DFT results

GeSe2 (space group I-42d, no. 122) by r2SCAN+D3(BJ) -> calculated band gap 1.89 eV [expt.: GeSe2 (amorphous): optical gap 2.2 eV (optical absorption)]
Na2YAuCl6 (space group Fm-3m) by optB88-vdW -> calculated band gap 1.80 eV
Mo3ReS8 (space group Imm2, no. 44), +1.5% equibiaxial strain in (010) by GFN1-xTB (tight binding) (remark: doubtful: it relaxed to a cell whose proportions differ from the given one's by over 8%) -> calculated band gap 0.00 eV
Y3CCl5 (space group P-62m, no. 189) by HSE06@PBE -> calculated band gap 1.94 eV
Sr2GaVO6 (space group Fm-3m) by TPSS -> calculated band gap 1.52 eV
HfZrO4 (space group I-4m2, no. 119), keeping the HfTiO4 lattice by hybrid DFT (HSE06) -> calculated band gap 5.89 eV
CdP2 (space group I4122), +3% shear strain between [110] and [001] by PBE0@PBE -> calculated band gap 1.95 eV [expt.: unstrained CdP2 (P43212): band gap 2.06 eV (single crystal, 300 K)]
GeBi2Sb2Te7 (space group P-3m1, no. 164), +1.5% biaxial strain in (0001), no Poisson relaxation by HSE06@PBE (remark: doubtful: the step to a band edge, which was taken from another method's bands, may not hold here) -> calculated band gap 0.44 eV